Relaxed structures from a DFT study of Na on Si's site in SiC (F-43m)

They can include metastable forms and reference structures, such as a clean host or a free molecule. Learned potentials proposed many of the starting structures, and made any amorphous part.

A periodic cell (C72NaSi71, atomic moments summing to 1.6 μB), relaxed in r2SCAN:
144
Lattice="-8.7134 -6.535 6.535 -8.7134 -6.535 -6.535 8.7134 -6.535 6.535" pbc="T T T"
Si -6.511 -6.538 -4.33
C -7.624 -7.626 -3.264
C -5.422 -5.442 -3.244
Si -8.713 -10.904 -2.164
Si -10.891 -8.716 -2.172
Si -6.536 -8.715 -2.174
Si -8.715 -6.535 -2.178
Si -4.347 -6.535 -2.168
C -11.981 -9.804 -1.088
C -7.623 -9.805 -1.085
C -3.292 -9.775 -1.093
C -9.799 -7.626 -1.088
C -5.453 -7.617 -1.088
C -3.262 -5.447 -1.085
Si -13.076 -13.068 0.001
Si -8.714 -13.069 0
Si -10.897 -10.895 0.001
Si -6.531 -10.893 0
Si -2.204 -10.862 0.002
Si -8.714 -8.716 0.002
Si -4.367 -8.7 0
Si -0.001 -8.711 -0.001
Si -6.543 -6.534 -0.001
Si -2.171 -6.533 -0.002
Si -4.368 -4.367 -0.003
Si -2.206 -2.205 -0.004
C -11.984 -11.983 1.089
C -7.623 -11.986 1.082
C -3.269 -11.975 1.091
C -9.804 -9.808 1.086
C -5.445 -9.801 1.087
C -1.092 -9.797 1.091
C -7.627 -7.625 1.089
C -3.261 -7.62 1.082
C 1.085 -7.624 1.092
C -5.454 -5.45 1.085
C -1.087 -5.445 1.091
C -3.293 -3.294 1.092
C 1.09 -3.27 1.091
C 1.267 -11.801 1.268
C -1.271 -1.269 1.27
Si -4.36 -15.249 2.181
Si -10.895 -13.07 2.176
Si -6.531 -13.069 2.176
Si -2.206 -13.065 2.205
Si -13.066 -10.89 2.18
Si -8.716 -10.907 2.165
Si -4.359 -10.887 2.182
Si -0.003 -10.862 2.205
Si -10.892 -8.717 2.174
Si -6.535 -8.716 2.175
Si -2.18 -8.708 2.181
Si 2.18 -8.709 2.181
Si -4.348 -6.532 2.165
Si -0.001 -6.534 2.182
Si -2.179 -4.36 2.182
Si 2.177 -4.36 2.181
Si 0.001 -2.206 2.205
C -7.623 -9.832 3.241
C -5.421 -7.626 3.242
C -11.983 -14.158 3.266
C -7.623 -14.155 3.263
C -3.29 -14.162 3.295
C -9.804 -11.986 3.264
C -5.444 -11.982 3.268
C -1.091 -11.978 3.27
C -11.977 -9.803 3.268
C -3.264 -9.802 3.268
C 1.088 -9.774 3.294
C -9.805 -7.625 3.263
C -1.093 -7.618 3.272
C 3.268 -7.62 3.268
C -3.27 -5.446 3.267
C 1.089 -5.448 3.272
C -1.09 -3.294 3.295
C 3.263 -3.267 3.268
Si -8.716 -8.74 4.327
Si -6.511 -6.53 4.329
Si -10.893 -15.243 4.353
Si -6.534 -15.243 4.354
Si -8.712 -13.07 4.355
Si -4.366 -13.069 4.37
Si -10.892 -10.896 4.353
Si -6.534 -10.897 4.355
Si -2.18 -10.889 4.361
Si 2.178 -10.888 4.358
Si -4.355 -8.716 4.355
Si -0.003 -8.698 4.37
Si 4.355 -8.716 4.352
Si -2.184 -6.533 4.36
Si 2.18 -6.534 4.36
Si -4.357 -4.353 4.353
Si 4.354 -4.354 4.354
C -7.446 -7.803 5.265
C -7.625 -16.332 5.442
C -9.801 -14.158 5.443
C -7.625 -11.983 5.445
C -3.261 -11.986 5.449
C 1.086 -11.978 5.444
C -9.804 -9.805 5.443
C -5.422 -9.829 5.443
C -1.092 -9.797 5.448
C 3.266 -9.801 5.446
C -3.274 -7.623 5.447
C 5.443 -7.626 5.442
C -5.446 -5.442 5.443
C 3.271 -5.445 5.446
C -5.451 -14.158 5.452
C 1.089 -7.617 5.452
C -1.092 -5.452 5.453
Si -6.511 -17.397 6.531
Si -4.345 -15.237 6.534
Si -6.541 -13.072 6.536
Si -2.17 -13.07 6.535
Si -8.712 -10.892 6.534
Si -4.348 -10.904 6.537
Si -0.001 -10.888 6.532
Si -6.511 -8.739 6.538
Si -2.183 -8.71 6.535
Si 2.181 -8.709 6.535
Si 4.36 -6.533 6.534
Na 8.709 -6.534 6.534
C -5.42 -16.312 7.627
C -3.26 -14.153 7.622
C -5.454 -11.983 7.619
C -1.087 -11.976 7.623
C -3.27 -9.801 7.623
C 1.089 -9.798 7.619
C -5.446 -7.626 7.627
C -1.091 -7.618 7.617
C 3.272 -7.622 7.623
Si -4.366 -13.071 8.701
Si -0.001 -13.068 8.712
Si -2.18 -10.888 8.709
Si 2.178 -10.888 8.708
Si -4.358 -8.716 8.716
Si 0.001 -8.699 8.699
C -3.292 -11.977 9.777
C 1.089 -11.976 9.798
C -1.091 -9.774 9.775
C 3.264 -9.802 9.802
Si -2.204 -13.073 10.864
Si 0.001 -10.863 10.863
C -1.27 -11.799 11.799

A periodic cell (C36NaSi35, charge +2, net moment 1 μB), relaxed in HSE06:
72
Lattice="0 -4.3567 8.7134 8.7134 0 4.3567 -4.3567 8.7134 0" pbc="T T T"
C -1.088 3.269 1.091
C 1.31 1.298 1.297
Si 2.226 -0.028 2.217
Si -0.011 2.218 2.221
Si -2.18 4.355 2.192
Si 2.177 4.357 2.181
Si 0.003 6.518 2.178
C 1.095 -1.09 3.27
C -1.09 1.1 3.261
C 3.295 1.098 3.293
C 1.107 3.293 3.293
C -1.086 5.441 3.27
C 3.261 5.448 3.27
C 1.087 7.619 3.268
Si 0.012 0.016 4.342
Si 2.143 6.494 4.349
Si 4.371 -0.009 4.369
Si -2.181 2.183 4.355
Si 2.187 2.182 4.367
Si 6.491 2.223 4.383
Si 0.001 4.356 4.36
Si 4.343 4.369 4.368
Si -2.165 6.534 4.355
C 3.275 -1.09 5.445
C 1.095 1.09 5.441
C -1.071 3.255 5.423
C -3.264 5.447 5.443
C 5.446 1.096 5.452
C 3.268 3.275 5.452
C 1.072 5.426 5.456
C 5.448 5.441 5.454
C 3.081 7.429 5.64
Si 0.024 -2.134 6.482
Si 2.188 0.004 6.524
Si 0.005 2.169 6.53
Si 4.351 2.186 6.542
Si 2.175 4.348 6.544
Si -2.142 4.365 6.495
Si 0.004 6.533 6.53
Si 6.506 0.014 6.572
Si 4.374 6.492 6.579
C -3.08 3.081 7.444
C 1.098 -1.092 7.617
C 5.423 -1.094 7.636
C -1.068 1.064 7.619
C 3.266 1.091 7.62
C 1.084 3.26 7.623
C 5.443 3.269 7.629
C -1.087 5.445 7.616
C 3.263 5.422 7.653
Na -0.021 -4.314 8.711
Si 6.531 -2.182 8.71
Si 2.224 -2.149 8.687
Si 0.013 -0.014 8.714
Si 4.353 0.003 8.704
Si -2.142 2.133 8.737
Si 2.17 2.166 8.707
Si -0.011 4.339 8.696
Si 4.356 4.341 8.726
C 5.417 -3.257 9.78
C 3.286 -1.064 9.813
C 7.612 -1.057 9.767
C 1.09 1.08 9.801
C 5.448 1.085 9.788
C -1.082 3.259 9.803
C 3.26 3.257 9.803
Si 2.134 4.323 10.849
Si 4.356 -2.177 10.893
Si 6.534 0.005 10.886
Si 4.331 2.14 10.864
C 7.396 -3.039 11.748
C 5.42 -1.056 11.97

A periodic cell (C36NaSi35, net moment 3 μB), relaxed in HSE06 with forces of up to 0.10 eV/Å left:
72
Lattice="0 -4.3567 8.7134 8.7134 0 4.3567 -4.3567 8.7134 0" pbc="T T T"
C -1.084 3.268 1.088
C 1.276 1.27 1.271
Si 2.215 -0.002 2.209
Si 0.001 2.21 2.205
Si -2.176 4.355 2.181
Si 2.182 4.365 2.186
Si 0.001 6.533 2.178
C 1.096 -1.09 3.266
C -1.083 1.093 3.255
C 3.296 1.097 3.297
C 1.102 3.293 3.289
C -1.087 5.445 3.266
C 3.263 5.455 3.274
C 1.088 7.624 3.271
Si 0.005 0.011 4.342
Si -2.173 2.177 4.347
Si 4.368 0.002 4.37
Na 8.709 0.003 4.357
Si 2.187 2.187 4.365
Si 6.507 2.213 4.36
Si 0.001 4.355 4.355
Si 4.347 4.372 4.363
Si -2.173 6.534 4.357
Si 2.147 6.509 4.358
C 3.271 -1.091 5.447
C 1.096 1.086 5.439
C -1.07 3.253 5.416
C -3.267 5.441 5.442
C 5.452 1.093 5.453
C 3.269 3.276 5.454
C 1.066 5.428 5.456
C 5.45 5.446 5.451
C 3.089 7.442 5.631
Si 0.005 -2.149 6.499
Si 2.182 0.001 6.531
Si 0.006 2.171 6.528
Si 4.355 2.184 6.539
Si -2.153 4.354 6.502
Si 2.172 4.354 6.544
Si -0.006 6.531 6.538
Si 6.508 0.004 6.564
Si 4.363 6.505 6.569
C -3.087 3.085 7.447
C 1.098 -1.097 7.619
C 5.413 -1.095 7.639
C -1.063 1.061 7.616
C 3.264 1.093 7.623
C 1.082 3.26 7.625
C 5.448 3.267 7.625
C -1.101 5.44 7.618
C 3.262 5.419 7.653
Si 2.211 -2.153 8.707
Si 6.523 -2.179 8.71
Si 0.015 -0.011 8.711
Si 4.351 0.003 8.712
Si -2.147 2.147 8.717
Si 2.173 2.176 8.713
Si 4.355 4.342 8.725
Si -0.013 4.354 8.701
C 5.412 -3.263 9.781
C 3.283 -1.058 9.811
C 7.62 -1.067 9.768
C 1.09 1.086 9.805
C 5.452 1.078 9.776
C -1.089 3.265 9.802
C 3.263 3.258 9.811
Si 4.355 -2.166 10.895
Si 6.536 0.004 10.882
Si 4.352 2.148 10.868
Si 2.144 4.354 10.863
C 7.44 -3.083 11.795
C 5.424 -1.055 11.979

A periodic cell (C36NaSi35, charge -1, net moment 2 μB), relaxed in HSE06:
72
Lattice="0 -4.3567 8.7134 8.7134 0 4.3567 -4.3567 8.7134 0" pbc="T T T"
C -1.092 3.27 1.087
C 1.298 1.295 1.295
Si 2.211 -0.011 2.221
Si -0.014 2.213 2.205
Si -2.184 4.355 2.179
Si 2.178 4.369 2.19
Si 0.008 6.538 2.19
C 1.088 -1.092 3.269
C -1.09 1.097 3.251
C 3.294 1.096 3.297
C 1.094 3.293 3.289
C -1.092 5.446 3.267
C 3.252 5.454 3.28
C 1.09 7.628 3.275
Si -0.003 0.016 4.335
Si 6.533 2.183 4.324
Si 4.379 0.002 4.373
Si 2.185 2.188 4.363
Si -0.002 4.362 4.359
Si 4.344 4.373 4.359
Si -2.185 6.536 4.357
Si 2.174 6.542 4.397
C 3.266 -1.09 5.445
C 1.092 1.092 5.438
C -1.077 3.253 5.416
C -3.274 5.445 5.44
C 5.455 1.091 5.451
C 3.266 3.275 5.454
C 1.06 5.425 5.451
C 5.44 5.442 5.457
C 3.139 7.476 5.597
Si -0.038 -2.166 6.516
Si 4.354 -2.178 6.535
Si 2.177 0.001 6.528
Si 6.538 -0.032 6.531
Si 0 2.171 6.528
Si 4.362 2.178 6.532
Si -2.159 4.362 6.491
Si 2.171 4.36 6.545
Si 4.32 6.523 6.552
C -3.064 3.055 7.422
C 1.093 -1.093 7.612
C 5.411 -1.09 7.64
C -1.065 1.057 7.618
C 3.26 1.094 7.62
C 1.075 3.261 7.624
C 5.444 3.264 7.627
C -1.108 5.44 7.614
C 3.264 5.408 7.663
Si 6.522 -2.18 8.711
Si 2.208 -2.141 8.699
Si 0.012 -0.018 8.714
Si 4.351 0.001 8.705
Si -2.151 2.131 8.729
Si 2.172 2.181 8.716
Si 6.533 2.17 8.702
Si 4.347 4.34 8.731
Na -4.281 4.359 8.709
Si -0.019 4.356 8.704
C 5.406 -3.273 9.776
C 3.279 -1.055 9.812
C 7.625 -1.056 9.758
C 1.086 1.088 9.804
C 5.445 1.074 9.777
C -1.095 3.26 9.805
C 3.256 3.257 9.815
Si 4.36 -2.168 10.893
Si 6.532 -0.007 10.88
Si 4.335 2.142 10.867
Si 2.17 4.389 10.895
C 7.486 -3.113 11.827
C 5.418 -1.055 11.985

A periodic cell (C36NaSi35, charge -2, net moment 1 μB), relaxed in HSE06:
72
Lattice="0 -4.3567 8.7134 8.7134 0 4.3567 -4.3567 8.7134 0" pbc="T T T"
C -1.078 3.265 1.09
C 1.247 1.245 1.238
Si 2.182 0.03 2.171
Si 0.048 2.18 2.181
Si -2.174 4.359 2.172
Si 2.194 4.362 2.191
Si -0.002 6.534 2.173
C 1.098 -1.093 3.261
C -1.075 1.092 3.253
C 3.304 1.082 3.299
C 1.101 3.299 3.291
C -1.085 5.443 3.262
C 3.268 5.452 3.272
C 1.093 7.615 3.27
Si 0.012 0.01 4.325
Si -2.16 2.166 4.349
Si -2.175 6.533 4.347
Si 4.378 -0.001 4.367
Si 2.191 2.183 4.353
Si 6.508 2.214 4.368
Si 0.007 4.352 4.357
Si 4.348 4.381 4.361
Si 2.179 6.526 4.398
C 3.277 -1.097 5.445
C 1.102 1.084 5.438
C -1.061 3.259 5.411
C -3.258 5.436 5.441
C 1.058 5.414 5.449
C 5.45 5.444 5.446
C 5.461 1.085 5.457
C 3.273 3.269 5.453
C 3.113 7.467 5.596
Si 0.02 -2.148 6.492
Si 2.188 -0.007 6.531
Si 6.546 -0.042 6.541
Si 0.001 2.167 6.525
Si 4.366 2.177 6.537
Si -2.171 4.309 6.529
Si 2.175 4.356 6.541
Si 0 6.518 6.543
Si 4.328 6.534 6.532
C -3.114 3.11 7.462
C 1.11 -1.104 7.62
C 5.415 -1.094 7.641
C -1.053 1.051 7.623
C 3.268 1.089 7.619
C 1.086 3.256 7.623
C 5.455 3.262 7.625
C -1.098 5.435 7.618
C 3.275 5.409 7.655
Si 2.193 -2.186 8.749
Si 6.53 -2.184 8.7
Si 0.018 -0.019 8.707
Si 4.362 -0.004 8.711
Si -2.179 2.175 8.676
Si 2.181 2.171 8.714
Si -0.024 4.348 8.698
Si 4.36 4.339 8.727
C 5.415 -3.27 9.775
C 3.293 -1.054 9.803
C 7.629 -1.067 9.764
C 1.095 1.081 9.803
C 5.453 1.061 9.761
C 3.271 3.247 9.81
C -1.09 3.26 9.797
Si 4.35 -2.171 10.893
Si 6.542 0.007 10.878
Si 4.401 2.163 10.892
Si 2.144 4.339 10.856
C 7.414 -3.056 11.761
C 5.426 -1.059 11.978
Na 8.68 -4.323 13.03

A periodic cell (C36NaSi35, charge -3), relaxed in HSE06:
72
Lattice="0 -4.3567 8.7134 8.7134 0 4.3567 -4.3567 8.7134 0" pbc="T T T"
C -1.081 3.268 1.088
C 1.262 1.25 1.254
Si 2.188 0.036 2.182
Si 0.049 2.187 2.175
Si -2.175 4.358 2.167
Si 2.19 4.372 2.192
Si -0.001 6.548 2.18
C -1.074 1.102 3.247
C 1.095 -1.088 3.265
C 3.309 1.088 3.307
C 1.099 3.308 3.295
C -1.09 5.449 3.264
C 3.256 5.464 3.281
C 1.09 7.628 3.274
Si 0.004 0.016 4.327
Si -2.166 2.167 4.346
Si 6.536 2.191 4.317
Si 4.382 0.004 4.375
Si 2.19 2.188 4.353
Si 0 4.357 4.359
Si 4.343 4.387 4.359
Si -2.189 6.532 4.356
Si 2.17 6.539 4.405
C 3.268 -1.093 5.447
C 1.101 1.09 5.44
C -1.067 3.26 5.41
C -3.272 5.439 5.444
C 5.464 1.092 5.455
C 3.268 3.275 5.457
C 1.049 5.418 5.455
C 5.444 5.448 5.452
C 3.108 7.457 5.616
Si -0.039 -2.174 6.524
Si 2.176 -0.01 6.537
Si 6.543 -0.037 6.54
Si -0.005 2.169 6.527
Si 4.368 2.176 6.532
Si -2.186 4.311 6.528
Si 2.17 4.361 6.546
Si -0.011 6.524 6.547
Si 4.321 6.532 6.544
C -3.105 3.096 7.464
C 1.102 -1.105 7.622
C 5.408 -1.09 7.641
C -1.051 1.048 7.626
C 3.261 1.095 7.62
C 1.08 3.257 7.624
C 5.451 3.264 7.623
C -1.11 5.434 7.615
C 3.269 5.404 7.665
Si 6.524 -2.178 8.71
Si 0.018 -0.023 8.71
Si 4.357 0 8.712
Si -2.177 2.17 8.678
Si 2.18 2.182 8.724
Si 4.354 4.337 8.736
Si -0.03 4.356 8.7
Si 2.187 -2.182 8.751
C 5.401 -3.274 9.766
C 7.631 -1.054 9.755
C 3.287 -1.046 9.806
C 1.09 1.09 9.807
C 5.447 1.066 9.76
C -1.093 3.262 9.799
C 3.266 3.254 9.82
Si 4.356 -2.165 10.891
Si 6.536 0.003 10.878
Si 4.395 2.169 10.897
Si 2.169 4.396 10.89
C 7.454 -3.096 11.809
C 5.412 -1.043 11.987
Na 8.709 -4.352 13.066

A periodic cell (C36NaSi35, charge +3, net moment 2 μB), relaxed in HSE06 with forces of up to 0.54 eV/Å left:
72
Lattice="0 -4.3567 8.7134 8.7134 0 4.3567 -4.3567 8.7134 0" pbc="T T T"
C -1.103 3.267 1.087
C 0.529 0.509 1.535
Si 2.179 -0.118 2.25
Si -0.109 2.162 2.221
Si -2.183 4.354 2.195
Si -0.021 6.511 2.156
C 3.254 1.081 3.238
C 1.1 3.227 3.226
C -1.07 5.431 3.277
C 3.263 5.46 3.261
C 1.095 7.665 3.263
C 1.174 -1.158 3.437
C -1.149 1.177 3.412
Si 1.95 6.332 4.135
Si 2.185 2.165 4.348
Si -0.002 4.306 4.317
Si 0.011 0.024 4.385
Si 4.347 0.022 4.369
Si -2.217 2.232 4.426
Si 6.469 2.252 4.355
Si 4.34 4.373 4.38
Si -2.119 6.486 4.446
C 5.443 1.116 5.439
C -1.045 3.28 5.449
C 3.26 3.269 5.436
C 1.103 5.437 5.446
C 5.457 5.45 5.449
C 3.305 -1.086 5.476
C 1.103 1.096 5.457
C -3.267 5.416 5.481
C 8.242 -0.487 5.953
Si -0.001 -2.14 6.471
Si 4.405 -2.147 6.515
Si 2.205 0.031 6.515
Si 0.02 2.174 6.545
Si 4.349 2.202 6.541
Si -2.137 4.35 6.5
Si 2.209 4.351 6.54
Si 6.554 0.135 6.59
Si 4.488 6.544 6.619
C -3.009 2.998 7.392
C 1.077 -1.104 7.62
C 5.493 -1.077 7.577
C -1.047 1.04 7.61
C 3.269 1.097 7.626
C 1.095 3.281 7.623
C 5.434 3.281 7.637
C -1.084 5.433 7.61
C 3.28 5.48 7.6
Si 2.367 -1.998 8.496
Si 6.553 -2.153 8.689
Si 0.004 -0.015 8.725
Si 4.385 0.01 8.659
Si -2.118 2.108 8.719
Si 2.175 2.188 8.706
Si -0.004 4.348 8.702
Si 4.355 4.373 8.708
C 5.4 -3.233 9.735
C 3.261 -1.099 9.789
C 7.617 -1.056 9.775
C 1.09 1.088 9.796
C 5.429 1.053 9.782
C -1.087 3.255 9.796
C 3.262 3.284 9.807
Si 4.349 2.117 10.81
Si 2.105 4.394 10.789
Si 4.352 -2.181 10.886
Si 2.146 -0.028 10.851
Si 6.529 -0.003 10.886
C 7.353 -2.992 11.73
C 5.386 -1.038 11.968
Na 4.083 4.104 12.539

A periodic cell (C36NaSi35, charge +2, net moment 1 μB), relaxed in DD-RSH-CAM:
72
Lattice="0 -4.3567 8.7134 8.7134 0 4.3567 -4.3567 8.7134 0" pbc="T T T"
C -1.088 3.269 1.091
C 1.308 1.296 1.295
Si 2.226 -0.027 2.217
Si -0.01 2.218 2.22
Si -2.18 4.355 2.192
Si 2.177 4.357 2.181
Si 0.002 6.518 2.178
C 1.095 -1.09 3.27
C -1.09 1.1 3.261
C 3.296 1.098 3.293
C 1.107 3.293 3.293
C -1.085 5.441 3.27
C 3.261 5.448 3.27
C 1.087 7.619 3.268
Si 0.012 0.016 4.342
Si 2.143 6.494 4.35
Si 4.371 -0.008 4.37
Si -2.181 2.184 4.355
Si 2.187 2.182 4.367
Si 6.491 2.223 4.384
Si 0.002 4.356 4.36
Si 4.343 4.37 4.369
Si -2.164 6.534 4.355
C 3.275 -1.09 5.445
C 1.095 1.09 5.441
C -1.071 3.255 5.423
C -3.264 5.447 5.443
C 5.446 1.096 5.452
C 3.268 3.275 5.453
C 1.071 5.426 5.457
C 5.448 5.442 5.453
C 3.082 7.43 5.639
Si 0.025 -2.133 6.482
Si 2.188 0.004 6.524
Si 0.005 2.169 6.53
Si 4.351 2.186 6.543
Si 2.175 4.348 6.544
Si -2.142 4.365 6.495
Si 0.004 6.533 6.53
Si 6.507 0.014 6.572
Si 4.374 6.493 6.579
C -3.081 3.081 7.444
C 1.098 -1.092 7.617
C 5.422 -1.094 7.636
C -1.068 1.064 7.618
C 3.266 1.091 7.62
C 1.084 3.259 7.623
C 5.443 3.269 7.629
C -1.087 5.445 7.616
C 3.262 5.422 7.653
Si 6.531 -2.182 8.709
Si 2.223 -2.15 8.687
Si 0.013 -0.014 8.714
Si 4.353 0.003 8.704
Si -2.143 2.133 8.737
Si 2.17 2.166 8.707
Si -0.011 4.338 8.696
Si 4.356 4.341 8.726
C 5.417 -3.256 9.78
C 3.286 -1.064 9.813
C 7.611 -1.057 9.766
C 1.09 1.08 9.801
C 5.448 1.085 9.788
C -1.083 3.259 9.803
C 3.26 3.257 9.803
Si 2.134 4.321 10.849
Si 4.356 -2.177 10.894
Si 6.534 0.005 10.887
Si 4.331 2.14 10.864
C 7.395 -3.038 11.747
C 5.42 -1.056 11.969
Na 8.692 -4.314 13.067

A periodic cell (C36NaSi35, net moment 3 μB), relaxed in DD-RSH-CAM with forces of up to 0.11 eV/Å left:
72
Lattice="0 -4.3567 8.7134 8.7134 0 4.3567 -4.3567 8.7134 0" pbc="T T T"
C -1.084 3.267 1.087
C 1.275 1.269 1.27
Si 2.214 -0.002 2.209
Si 0.001 2.21 2.205
Si -2.176 4.355 2.18
Si 2.182 4.366 2.186
Si 0 6.534 2.178
C 1.095 -1.09 3.266
C -1.083 1.093 3.254
C 3.295 1.097 3.296
C 1.102 3.294 3.289
C -1.087 5.445 3.266
C 3.264 5.455 3.275
C 1.088 7.625 3.271
Si 0.005 0.011 4.342
Si -2.173 2.176 4.347
Si 4.368 0.002 4.37
Na 8.709 0.003 4.357
Si 2.187 2.187 4.365
Si 6.507 2.212 4.36
Si 0.001 4.354 4.356
Si 4.347 4.372 4.363
Si -2.173 6.534 4.357
Si 2.147 6.509 4.357
C 3.271 -1.091 5.447
C 1.096 1.086 5.439
C -1.07 3.253 5.416
C -3.268 5.441 5.442
C 5.452 1.092 5.453
C 3.269 3.276 5.454
C 1.066 5.428 5.455
C 5.45 5.446 5.45
C 3.09 7.443 5.63
Si 0.005 -2.149 6.5
Si 2.182 0.001 6.531
Si 0.006 2.171 6.528
Si 4.355 2.183 6.539
Si -2.153 4.354 6.502
Si 2.172 4.354 6.544
Si -0.006 6.531 6.538
Si 6.508 0.004 6.564
Si 4.363 6.505 6.569
C -3.087 3.086 7.447
C 1.098 -1.098 7.619
C 5.413 -1.095 7.639
C -1.063 1.061 7.617
C 3.264 1.092 7.623
C 1.082 3.261 7.625
C 5.448 3.267 7.625
C -1.101 5.439 7.618
C 3.263 5.419 7.652
Si 2.211 -2.153 8.708
Si 6.524 -2.179 8.71
Si 0.015 -0.01 8.711
Si 4.351 0.003 8.712
Si -2.147 2.147 8.718
Si 2.174 2.176 8.713
Si 4.355 4.342 8.725
Si -0.012 4.355 8.701
C 5.413 -3.263 9.781
C 3.283 -1.058 9.811
C 7.62 -1.067 9.768
C 1.089 1.086 9.805
C 5.452 1.078 9.776
C -1.089 3.265 9.801
C 3.263 3.258 9.811
Si 4.355 -2.166 10.895
Si 6.536 0.004 10.882
Si 4.352 2.148 10.868
Si 2.144 4.354 10.863
C 7.441 -3.084 11.796
C 5.424 -1.056 11.979

A periodic cell (C36NaSi35, charge -1, net moment 2 μB), relaxed in DD-RSH-CAM:
72
Lattice="0 -4.3567 8.7134 8.7134 0 4.3567 -4.3567 8.7134 0" pbc="T T T"
C -1.092 3.27 1.087
C 1.297 1.294 1.293
Si 2.211 -0.01 2.22
Si -0.014 2.213 2.204
Si -2.184 4.355 2.179
Si 2.178 4.369 2.19
Si 0.008 6.538 2.19
C 1.087 -1.092 3.269
C -1.09 1.097 3.251
C 3.294 1.095 3.297
C 1.094 3.293 3.289
C -1.092 5.446 3.267
C 3.252 5.454 3.281
C 1.091 7.628 3.275
Si -0.003 0.016 4.335
Si 6.533 2.183 4.325
Si 4.379 0.002 4.372
Si 2.185 2.188 4.363
Si -0.002 4.361 4.359
Si 4.344 4.373 4.359
Si -2.185 6.536 4.357
Si 2.174 6.542 4.397
C 3.266 -1.09 5.445
C 1.092 1.092 5.438
C -1.077 3.253 5.415
C -3.275 5.445 5.44
C 5.456 1.091 5.451
C 3.266 3.275 5.454
C 1.06 5.425 5.45
C 5.439 5.442 5.457
C 3.14 7.476 5.596
Si -0.037 -2.166 6.516
Si 4.354 -2.178 6.535
Si 2.177 0.002 6.528
Si 6.538 -0.032 6.531
Si 0 2.171 6.529
Si 4.362 2.178 6.532
Si -2.159 4.362 6.491
Si 2.171 4.36 6.545
Si 4.32 6.523 6.552
C -3.065 3.057 7.423
C 1.093 -1.093 7.612
C 5.411 -1.09 7.64
C -1.065 1.057 7.619
C 3.26 1.094 7.62
C 1.075 3.262 7.624
C 5.444 3.264 7.627
C -1.108 5.44 7.614
C 3.265 5.408 7.663
Si 6.522 -2.18 8.711
Si 2.208 -2.141 8.7
Si 0.012 -0.018 8.714
Si 4.352 0 8.706
Si -2.151 2.132 8.729
Si 2.172 2.181 8.716
Si 6.533 2.17 8.702
Si 4.347 4.34 8.731
Na -4.281 4.36 8.709
Si -0.019 4.357 8.704
C 5.406 -3.273 9.776
C 3.279 -1.056 9.812
C 7.625 -1.056 9.759
C 1.086 1.088 9.804
C 5.445 1.074 9.777
C -1.095 3.261 9.805
C 3.257 3.257 9.816
Si 4.36 -2.168 10.893
Si 6.532 -0.006 10.88
Si 4.336 2.142 10.868
Si 2.17 4.389 10.895
C 7.487 -3.114 11.828
C 5.419 -1.055 11.985

A periodic cell (C36NaSi35, charge +3, net moment 2 μB), relaxed in DD-RSH-CAM with forces of up to 0.30 eV/Å left:
72
Lattice="0 -4.3567 8.7134 8.7134 0 4.3567 -4.3567 8.7134 0" pbc="T T T"
C -1.102 3.269 1.085
C 0.523 0.505 1.549
Si -0.113 2.163 2.223
Si -2.183 4.354 2.194
Si -0.026 6.509 2.152
Si 2.177 -0.12 2.251
C 3.254 1.08 3.237
C 1.101 3.228 3.224
C -1.071 5.43 3.279
C 3.262 5.457 3.261
C 1.092 7.661 3.26
C 1.176 -1.159 3.44
C -1.15 1.179 3.414
Si 1.948 6.329 4.13
Si 2.188 2.17 4.346
Si -0.005 4.301 4.317
Si 0.009 0.023 4.387
Si 4.348 0.019 4.367
Si -2.219 2.232 4.425
Si 6.471 2.253 4.354
Si 4.342 4.372 4.377
Si -2.12 6.484 4.449
C 5.444 1.115 5.434
C 3.264 3.27 5.438
C 1.102 5.434 5.442
C 3.306 -1.087 5.475
C 1.106 1.099 5.452
C -1.049 3.279 5.452
C -3.268 5.416 5.486
C 5.454 5.45 5.451
C 8.242 -0.485 5.965
Si -0.001 -2.136 6.474
Si 4.408 -2.149 6.511
Si 2.206 0.032 6.512
Si 0.022 2.174 6.542
Si 4.355 2.201 6.54
Si -2.137 4.351 6.503
Si 2.207 4.35 6.538
Si 6.553 0.139 6.593
Si 4.489 6.545 6.622
C -3.013 3 7.395
C 1.08 -1.103 7.621
C 5.492 -1.077 7.574
C -1.048 1.045 7.611
C 3.271 1.099 7.623
C 1.095 3.278 7.623
C 5.433 3.285 7.639
C -1.082 5.433 7.609
C 3.277 5.478 7.598
Si 2.373 -1.995 8.493
Si 6.551 -2.154 8.687
Si 0.003 -0.015 8.721
Si 4.39 0.015 8.658
Si -2.121 2.107 8.72
Si 2.178 2.186 8.706
Si -0.004 4.348 8.701
Si 4.354 4.377 8.709
C 5.401 -3.235 9.736
C 3.266 -1.098 9.786
C 7.615 -1.059 9.774
C 1.089 1.087 9.794
C 5.429 1.056 9.787
C -1.089 3.257 9.793
C 3.262 3.284 9.806
Si 2.147 -0.03 10.846
Si 4.346 2.118 10.813
Si 2.105 4.392 10.79
Si 4.352 -2.183 10.885
Si 6.533 -0.002 10.887
C 7.355 -2.994 11.729
C 5.388 -1.039 11.965
Na 4.079 4.104 12.548
